First-principles data

trigonal Sc2S (P-3m1, No. 164)
functional: vdW-DF-cx
volume: 20.2 Å³ per atom

K2ThBr6 (P-31m), +1% uniaxial strain along [11-20]
functional: PET-OMat-S+D3(BJ) (machine-learned potential)
volume: 39.5 Å³ per atom

cubic MnVCs2F6 (Fm-3m, No. 225), at the lattice parameters of Rb2VMnF6
functional: PBEsol+U
magnetic moment per atom: 0.20 μ_B/atom

K2NiF4-type ZrBa2O4
functional: rVV10
volume: 17.4 Å³ per atom
experimental value: volume = 17.16 Å³/atom (diffraction)

Ti2Al (Cmcm)
functional: DFT-r2SCAN
intrinsic resistivity at 300 K: 62.9 μΩ cm

cubic NiCuV6 (Pm-3, No. 200)
functional: r2SCAN+SOC
volume: 12.6 Å³ per atom

tetragonal ordered Mg0.25Cd0.25Hg0.5Se (I-42m, No. 121), +1.6% uniaxial deformation along [100]
functional: DFT-r2SCAN
remark: without LO-TO splitting
highest optical phonon frequency at Γ: 274 cm-1

trigonal Zr2HfSe6 (P-31m, No. 162)
functional: evGW0@PBEsol
computed electronic band gap: 1.10 eV

hexagonal Nb4GePN2 (P-6m2, No. 187)
functional: r2SCAN-L
DOS near E_F (about ±0.2 eV): 0.501 states/eV per atom

trigonal Al9CuTi2 (P-3m1, No. 164)
functional: EAM (force field)
Hill shear modulus: 29.10 GPa
Young's modulus (Voigt–Reuss–Hill average): 76.79 GPa
second-order elastic constant C11: 113.6 GPa
second-order elastic constant C12: 51.26 GPa
second-order elastic constant C13: 46.68 GPa
second-order elastic constant C33: 120.7 GPa

cubic GaIr2V (Fm-3m, No. 225)
functional: DFT-r2SCAN
volume: 14.1 Å³ per atom

GaAuBi2 (R3m)
functional: DFT-HSE06
minimum optical phonon frequency ω_min at the Γ point (imaginary modes negative): 26.04 cm-1

orthorhombic ordered AgGa0.5Al0.5O2 (Pmma, No. 51)
functional: DFT-PBEsol
bulk modulus: 163 GPa

orthorhombic PdPtRhSc (Pmmm, No. 47)
functional: mBEEF
volume: 15.2 Å³ per atom

monoclinic ordered Mg0.25Zn0.25Cd0.5Te0.75Se0.25 (Cm, No. 8)
functional: DFT-PBEsol
longitudinal wave speed c_L in a polycrystal: 3.505 km s⁻¹
S-wave velocity of the polycrystalline material: 1.729 km s⁻¹
θ_D^el: 184.7 K

CsNaSe (P4/nmm)
functional: GAM
minimum optical phonon frequency ω_min at the Γ point (imaginary modes negative): 43.72 cm-1
direction-averaged optical dielectric constant: 4.010
static refractive index n(0) averaged over directions: 2.003
signed birefringence (n_ε − n_ω): -0.010

orthorhombic Ga3BP4 (Amm2, No. 38)
functional: DFT-r2SCAN
E_form: -0.34 eV atom⁻¹

InAlS2 (I4/mcm)
functional: PET-OMat-S (machine-learned potential)
bulk modulus: 31 GPa

rhombohedral SnMgS3 (R-3, No. 148)
functional: r2SCAN+SOC
remark: doubtful: it includes the strain energy of another functional's geometry
E_form: -0.94 eV atom⁻¹

Ba2Au2Sn (Immm), +1.5% biaxial strain in the (100) plane
functional: DFT-r2SCAN
largest Ba–ligand distance in the first coordination shell: 4.198 Å
out-of-plane strain normal to (100): -1.352 %

ilmenite-type MnNiO3 (R-3), -2% biaxial strain in the (0001) plane
functional: DFT-PBEsol
maximum local spin moment: 2.204 μ_B
energy difference ΔE with respect to the unstrained lattice: 8.900 meV atom⁻¹
avg. in-plane stress (+ = tension): -8.019 GPa
experimental value: unstrained MnNiO3 (R-3): ordered moment = 2.2 μB (for Mn, neutron diffraction)

trigonal ordered PtSi0.5Ge1.5 (P3m1, No. 156)
functional: optB88-vdW
remark: without LO-TO splitting
highest optical phonon frequency at Γ: 387 cm-1

tetragonal In2Zn2NiPdTi2 (P-4m2, No. 115)
functional: DFT-r2SCAN
volume: 15.7 Å³ per atom

tetragonal Hf2LaKO6 (P4/mmm, No. 123)
functional: SevenNet-0 (machine-learned potential)
bulk modulus: 168 GPa

rhombohedral BeRb2Cs2P2 (R-3m, No. 166)
functional: DFT-PBEsol
second-order elastic constant C33: 36.42 GPa
second-order elastic constant C44: 3.99 GPa
Poisson's ratio ν_H in the Hill approximation: 0.322
longitudinal wave speed c_L in a polycrystal: 2.766 km s⁻¹
S-wave velocity of the polycrystalline material: 1.419 km s⁻¹
θ_D^el: 141.9 K

rhombohedral Ga2Mg (R-3m, No. 166)
functional: DFT-HSE06
E_form: 0.04 eV atom⁻¹
experimental value: Ga2Mg (phase not stated): formation enthalpy = -27.72 kJ/mol (derived from measured fusion and liquid mixing enthalpies, fusion and mixing calorimetry)

orthorhombic ZnPt2Rh (Cmmm, No. 65), (001) biaxial strain, ε = -1.5%
functional: DFT (LDA)
minimum optical phonon frequency ω_min at the Γ point (imaginary modes negative): 68.73 cm-1

CoSi (Pnma), +1.2% biaxial strain in the (001) plane
functional: GFN1-xTB (tight binding)
remark: doubtful: it relaxed to a cell whose proportions differ from the given one's by over 8%; without LO-TO splitting
highest optical phonon frequency at Γ: 404 cm-1
experimental value: unstrained CoSi (B20 cubic, P213): highest zone-centre phonon = 423.4 cm⁻¹ (single crystal, 40 K, inelastic neutron scattering)

ceria (cerium(IV) oxide), (110) biaxial strain, ε = -3%
functional: DFT-PBEsol
energy difference ΔE with respect to the unstrained lattice: 23.20 meV atom⁻¹
avg. in-plane stress (+ = tension): -9.693 GPa

beta1-AlCu3 (Fm-3m, No. 225), +1% uniaxial deformation along [001]
functional: EAM (force field)
minimum optical phonon frequency ω_min at the Γ point (imaginary modes negative): 158.7 cm-1

trigonal WAl2O6 (P-31m, No. 162), under 7.5 GPa pressure
functional: PET-MAD-S 1.6 (machine-learned potential)
direction-averaged lattice contribution to the thermal conductivity at room temperature: 28.59 W/m·K
300 K lattice thermal conductivity (LTC) transverse to the c axis: 27.46 W/m·K
phonon thermal conductivity along the c-axis at room temperature: 30.84 W/m·K
mean κ_lat of the monoisotopic crystal at room temperature: 28.95 W/m·K

Cu2TeCl6 (R-3)
functional: DFT (LDA)
volume: 21.9 Å³ per atom